Computed values

cubic Rb₂TeI₆, after r2SCAN+rVV10 structural relaxation / HSE06 with spin-orbit coupling / theoretical direct gap Eg^dir 1.81 eV
S3 Ta1 Tl1 (Pnma), using the r²SCAN-relaxed structure / evGW0 / theoretical direct gap Eg^dir 1.44 eV; vs measured: optical gap 0.78 eV (at an unstated temperature)
spinel Tm₂CdS₄, using the r²SCAN-relaxed structure / TASK (remark: 4f levels left out) / theoretical direct gap Eg^dir 2.39 eV; vs measured: optical gap 2.4 eV (spinel, approximate, optical absorption)
spinel Fe₂GeO₄, based on the r²SCAN + U crystal structure / G₀W₀@r2SCAN+U / theoretical direct gap Eg^dir 2.00 eV; vs measured: optical gap 2.3 eV (spinel, single crystal, approximate, optical absorption edge)
O21 Se6 Sr4 V2 (Fdd2), using the r²SCAN-relaxed structure / r2SCANh / theoretical direct gap Eg^dir 3.83 eV; vs measured: band gap 2.66 eV (powder, UV-vis diffuse reflectance)
Au1 Se1 (C2/m) / BLYP (remark: it relaxed far from the starting structure) / theoretical direct gap Eg^dir 1.40 eV
sinoite (Si₂ON₂) / r2SCANh / theoretical direct gap Eg^dir 6.44 eV
CsGdZnTe3 (Cmcm) / BLYP / theoretical direct gap Eg^dir 0.82 eV; vs measured: optical gap 2.13 eV (at an unstated temperature, by optical absorption, on a single crystal)